Calculated properties

Dy2VSe5 (space group Pbam)
functional: GGA-PBE
volume: 23 Å³ per atom

ilmenite cadmium metastannate (space group R-3), +3% [0001] uniaxial strain
functional: LDA
volume: 13 Å³ per atom

zinc-blende TaN (space group F-43m)
functional: LDA
volume: 13 Å³ per atom
experiment: TaN (P6/mmm): volume 11.31 Å³/atom (diffraction)

SrGa2 (space group P6/mmm)
functional: LDA
volume: 24 Å³ per atom